Calculated properties

(NO2)BrF6 (P1) by r²SCAN+D4 → theoretical bandgap 4.43 eV
boron monophosphide (R3m) by DFT (r2SCAN) → mean atomic volume 11.7 A^3/atom; vs observed: BP (F-43m): volume 11.68 Å³/atom (diffraction)
Cs₂MnVI₆ (Fm3̄m) by r²SCAN+U → ΔE_f -1.17 eV/atom
sodium trioxovanadate(V) (R3̄) by PBEsol, of the electrons alone, at long wavelengths → index of refraction (n) 2.187, refractive index anisotropy (Δn) 0.639; vs observed: NaVO3 (β, metamunirite, Pnma): refractive index 1.78 (at 589 nm, least principal value)